| Crystal | Symmetry | Method | Remark | Mean atomic volume [A^3/atom] | measured |
|---|---|---|---|---|---|
| trigonal Cs<sub>3</sub>Sb<sub>2</sub>Br<sub>9</sub> | P-3m1, no. 164 | r²SCAN0 | - | 38.4 | volume = 37.80 Å³/atom (diffraction) |
| BaCuSF | P4/nmm | GGA-PBEsol | - | 18.2 | - |
| zinc-blende BeS | F-43m | BEEF-vdW | - | 14.6 | - |
| orthorhombic Os<sub>2</sub>Si<sub>3</sub> | Pbcn, no. 60 | RPBE | - | 14.4 | volume = 13.74 Å³/atom (diffraction) |
| tenorite (CuO) | - | optB86b-vdW | - | 10.9 | volume = 9.85 Å³/atom (diffraction) |
| monoclinic AuRbCl<sub>4</sub> | C2/c, no. 15 | rVV10 | - | 28.3 | volume = 29.33 Å³/atom (diffraction) |
| spinel Cr<sub>2</sub>CdS<sub>4</sub> | - | BLYP | - | 20.7 | volume = 19.05 Å³/atom (diffraction) |
| orthorhombic Pb<sub>3</sub>B<sub>3</sub>O<sub>10</sub>N | Pnma, no. 62 | r²SCAN+D4 | - | 13.4 | volume = 13.46 Å³/atom (293 K, diffraction) |
| chalcopyrite InCuS<sub>2</sub> | - | PBE+D3 | - | 21.0 | volume = 21.22 Å³/atom (diffraction) |
| diopside (MgCaSi<sub>2</sub>O<sub>6</sub>) | C2/c, no. 15 | rev-vdW-DF2 | - | 11.1 | volume = 10.93 Å³/atom (10 K, diffraction) |
| 1T-ZrSe<sub>2</sub> | P-3m1, no. 164 | B3LYP | it relaxed far from the starting structure | 41.3 | - |
| CsBiGeS4 | P21/c | HSE | - | 30.6 | volume = 28.72 Å³/atom (153 K, diffraction) |
| monoclinic BiRbGeS<sub>4</sub> | P2<sub>1</sub>/c, no. 14 | LDA | - | 25.4 | volume = 27.41 Å³/atom (153 K, diffraction) |
| rock-salt MnO | - | r²SCAN | - | 10.8 | volume = 10.99 Å³/atom (diffraction) |
| rutile ZnF<sub>2</sub> | - | GGA-PBE | - | 12.2 | volume = 11.56 Å³/atom (diffraction) |
| Mn5Si3-type Zr5Si3 | P63/mcm | rVV10 | - | 19.5 | volume = 18.71 Å³/atom (diffraction) |
| rhombohedral LuNaS<sub>2</sub> | R-3m, no. 166 | B3LYP | - | 22.6 | volume = 21.69 Å³/atom (300 K, diffraction) |
| cubic LiH | Fm-3m, no. 225 | PBE0 | - | 8.0 | volume = 8.16 Å³/atom (diffraction) |
| Ba3V4O13 | C2/c | GGA-PBE | it relaxed far from the starting structure | 17.6 | volume = 16.68 Å³/atom (diffraction) |
| orthorhombic VCsO<sub>3</sub> | Pbcm, no. 57 | GGA-PBE | it relaxed far from the starting structure | 22.9 | volume = 19.11 Å³/atom (diffraction) |
| P2Se5 | P21/c | MS2 | - | 29.4 | volume = 26.97 Å³/atom (295 K, diffraction) |
| α-ThC<sub>2</sub> | - | GGA-PBEsol | - | 15.1 | volume = 14.69 Å³/atom (diffraction) |
| orthorhombic FeLaO<sub>3</sub> | Pnma, no. 62 | rev-vdW-DF2 | - | 11.4 | volume = 12.14 Å³/atom (275 K, diffraction) |
| Ca2Ge | Pnma | BLYP | - | 29.1 | Ca2Ge (P63mc): volume = 31.39 Å³/atom (diffraction) |